Simulation summary

A (100) slab of orthorhombic YMn2PN in Cmcm, #63 (3.6-Å-thick slab) was studied in PET-OMat-S (machine-learned potential), where its surface energy equals 1.71 J/m2.
A neutral strontium-on-barium antisite defect in ordered Ba$_{0.5}$Sr$_{0.5}$Au$_2$ in P6/mmm (24-atom cell, from the pure elements) was studied in GGA-PBEsol, where its formation energy equals 0.11 eV.
Within HSE06 hybrid DFT, the (100) surface of Zr2WGe2 in P4/mbm (6.8 Å film) (remark: doubtful: it includes the strain energy of another functional's geometry) is found to have a surface energy of 2.51 J/m2.
Rb$_2$LiDyBr$_6$ in P4/mmm was studied in SOGGA11, where its largest spin moment on one atom equals 4.727 μB.
A neutral Ni-on-Sn antisite in Ni7Sn in Fm-3m (32-atom cell) was studied in r2SCAN meta-GGA, where its density of states within about 0.4 eV of the Fermi level equals 1.035 states/eV per atom, its spin polarisation near the Fermi level equals -66.84 %, its net spin moment of the cell equals 18.28 μB and its largest spin moment on one atom equals 0.948 μB.
A platinum atom occupying an iridium lattice site in IrNi$_2$ in I4/mmm (20% Pt) was studied in r2SCAN meta-GGA (remark: doubtful), where its net spin moment of the cell equals 11.41 μB and its largest spin moment on one atom equals 0.847 μB.
A (010) film of Y2IrGe (about 8 Å thick (on the ordered crystal's own axes)) was studied in GGA-PBEsol, where its density of states within about 0.2 eV of the Fermi level equals 0.800 states/eV per atom.
TiRuFeAl in F-43m was studied in r2SCAN meta-GGA, where its density of states within about 0.4 eV of the Fermi level equals 0.795 states/eV per atom, its spin polarisation near the Fermi level equals -70.69 % and its largest spin moment on one atom equals 1.340 μB.
Experiment gives LaGaOS2 (Pbcm) a band gap of 3.0 eV (diffuse reflectance). Within GGA-PBEsol, LaGaOS$_2$ in Pbcm is found to have a calculated widest gap near the Fermi level of 1.867 eV and a calculated gap between filled and empty levels of 1.867 eV.
Within LC-ωPBE, Zn substituting for Ge (site 1 of 2) in Ge in P43212 (1 in 48) (remark: doubtful) is found to have a calculated widest gap near the Fermi level of 4.127 eV and a calculated gap between filled and empty levels of 4.127 eV.
A neutral interstitial hydrogen atom in Li$_4$NpO$_5$ in I4/m (30-atom cell) was studied in TASK, where its net spin moment of the cell equals 4 μB and its largest spin moment on one atom equals 2.158 μB.
The (100) facet of Mg$_2$AgGaS$_4$ in I-42m (8.5 Å film) was studied in HSE06 hybrid DFT, where its calculated band gap equals 2.57 eV.